Simulation summary

r2SCAN+SOC run on orthorhombic RhHfP (Pnma, no. 62), +3% biaxial strain in the (001) plane, other dimensions held finished: energy difference ΔE with respect to the unstrained lattice = 37.88 meV/atom, half-trace of the in-plane stress tensor (compression negative) = 12.54 GPa
GGA-PBEsol run on Sn2Pb7Si (Cm) finished: electronic density of states near the Fermi level (within about 0.2 eV) = 0.227 states/eV per atom
OFR2 run on cubic TlPd7 (Fm-3m, no. 225) finished: average volume per atom = 15.4 Å3/atom
r²SCAN run on tetragonal silver gallium telluride (P-4m2, no. 115) finished: absorption edge at α = 10 μm⁻¹ = 1.443 eV, 589 nm reflectivity = 27.11 %, index of refraction at 589 nm = 2.987, absorption index k at 589 nm = 0.703, index of refraction at 193 nm = 1.552, absorption index k at 193 nm = 2.238 [experiment: AgGaTe2 (chalcopyrite, I-42d): refractive index = 3.3]
GFN1-xTB (tight binding) run on monoclinic Bi4Sb2Te9 (Cm, no. 8) finished: average volume per atom = 30.1 Å3/atom
r2SCAN+D3(BJ) run on trigonal W3S2Se2Te2 (P3m1, no. 156), P3m1 order with 4% unlike pairs finished: formation enthalpy = -0.49 eV per atom
PET-MAD-S 1.6 (machine-learned potential) run on Nb8Mo6FeNi (Fmmm), at 3 GPa finished: average volume per atom = 15.9 Å3/atom
PET-OMat-S (machine-learned potential) run on SrPd5 (F-43m) finished: K0 = 104 GPa
r²SCAN run on hexagonal lithium aluminum oxide (P63/mmc, no. 194), at 12 GPa finished: direction-averaged hole mass mh (harmonic mean) = 1.223 mₑ
r²SCAN run on monoclinic ordered Ge0.875Si0.125 (Cm, no. 8), +1.5% uniaxial strain along [100] finished: cell parameter a = 13.43 Å, unit-cell edge length b = 3.986 Å, c lattice constant = 6.884 Å, D_calc = 4.918 g/cm³, average nearest-neighbor distance = 2.435 Å, minimum first-shell distance around Si = 2.414 Å
TPSS run on Nb2CrSi6 (C222) (remark: doubtful: it includes the strain energy of another functional's geometry) finished: formation enthalpy = -0.50 eV per atom
GGA-PBEsol run on monoclinic Ti2CoTe4 (C2/m, no. 12) finished: wavenumber of the lowest-lying optical phonon at the Brillouin zone centre (negative if imaginary) = 81.61 cm-1
GGA-PBEsol run on tetragonal In5LiLa (P4/mmm, no. 123) finished: average volume per atom = 24.5 Å3/atom
r²SCAN run on orthorhombic ordered CdS0.25Se0.75 (Pmm2, no. 25), on the lattice of Hg4SSe3 finished: average nearest-neighbor distance = 2.624 Å, average distance from the Cd site to its 4 nearest neighbors = 2.650 Å
PET-MAD-S 1.6 (machine-learned potential) run on cubic PbBiIn2Zr12 (Fm-3, no. 202) finished: average volume per atom = 22.9 Å3/atom
PBEsol+DMFT run on tetragonal Co7Fe (P4/mmm, no. 123) finished: largest local d moment surviving at long times in the paramagnet = 1.913 Bohr magnetons, largest instantaneous d-shell moment m_inst = 2.443 Bohr magnetons
MACE-MPA-0 (machine-learned potential) run on hexagonal GaOs6Mn (P-6m2, no. 187) finished: wavenumber of the lowest-lying optical phonon at the Brillouin zone centre (negative if imaginary) = 70.91 cm-1
r²SCAN run on orthorhombic TiZnCu2S2Se2 (Fmm2, no. 42) finished: direction-averaged hole mass mh (harmonic mean) = 0.964 mₑ, Hill-averaged shear modulus GH = 21.55 GPa, Hill Young's modulus EH = 59.09 GPa, Poisson's ratio from the Hill-averaged bulk and shear moduli = 0.371, polycrystalline longitudinal elastic wave velocity vl = 4.718 km s⁻¹
GGA-PBEsol run on Ta5NbS8 (Pm), at 4.5 GPa finished: calculated band gap Eg = 0.00 eV
PET-MAD-S 1.6 (machine-learned potential) run on trigonal bismuth(III) selenide (P31c, no. 159), +2% biaxial strain in the (10-10) plane finished: average volume per atom = 31.8 Å3/atom [experiment: unstrained Bi2Se3 (R-3m): volume = 28.38 Å³/atom (diffraction)]
vdW-DF3-opt2 run on tetragonal ordered Mg0.5Zn0.5S (P-4m2, no. 115), +1.5% biaxial strain in the (001) plane finished: wavenumber of the lowest-lying optical phonon at the Brillouin zone centre (negative if imaginary) = 104.4 cm-1
GGA-PBEsol run on BaSrHg2P2 (P-3m1) finished: formation enthalpy = -0.61 eV per atom
MACE-MPA-0 (machine-learned potential) run on orthorhombic ordered PbSe0.75Te0.25 (Cmmm, no. 65) finished: energy relative to the Imm2 ordering = -6.467 meV/atom
r²SCAN run on tetragonal NiZnN (P4/mmm, no. 123) (remark: doubtful: the average over energy may be far from the value at the Fermi level itself, and can even change the other way) finished: electronic density of states near the Fermi level (within about 0.2 eV) = 0.727 states/eV per atom
HISS run on cubic InCuAu2 (Fm-3m, no. 225) finished: electronic density of states near the Fermi level (within about 0.2 eV) = 0.209 states/eV per atom, average electron speed at the Fermi level = 16.72 10⁵ m/s
SOGGA run on Cs2Hg2Br2I3Cl (Pm) (remark: doubtful: the result may have an error that comes from the set-up or the analysis) finished: electron band mass = 0.49 mₑ
AM05 run on tetragonal PdCaCl4 (I4/mcm, no. 140), on the lattice of CaCuCl4 finished: calculated band gap Eg = 0.53 eV
BEEF-vdW run on TiMn (P4/nmm) (remark: doubtful: it relaxed to a cell whose proportions differ from the given one's by over 8%) finished: electronic density of states near the Fermi level (within about 0.2 eV) = 1.365 states/eV per atom, average electron speed at the Fermi level = 2.356 10⁵ m/s, Hill-averaged shear modulus GH = 51.22 GPa, Hill Young's modulus EH = 139.1 GPa, C11 = 305.1 GPa, C12 = 83.84 GPa
GGA-PBEsol run on monoclinic In2CaSiO6 (Cc, no. 9), -1.2% biaxial strain in the (001) plane finished: electron band mass = 0.34 mₑ
Stillinger-Weber (force field) run on Hg4ZnSeTe4 (I-4m2), -2% biaxial strain in the (001) plane finished: average volume per atom = 30.9 Å3/atom
LAK run on monoclinic CaO4 (C2/c, no. 15) finished: calculated band gap Eg = 0.00 eV
PBEsol+D3 run on Ge3As2Sb (C2/m), +3% biaxial strain in the (001) plane, other dimensions held (remark: doubtful: it relaxed to a cell whose proportions differ from the given one's by over 8%) finished: energy difference ΔE with respect to the unstrained lattice = 18.31 meV/atom, half-trace of the in-plane stress tensor (compression negative) = 3.640 GPa